Computed values

Bi<sub>4</sub>GeTe<sub>7</sub> [P-3m1, trigonal]
functional: LAK
calculated least direct gap: 1.01 eV
lab value: band gap 0.21 eV (powder, temperature dependence of resistivity in the intrinsic region)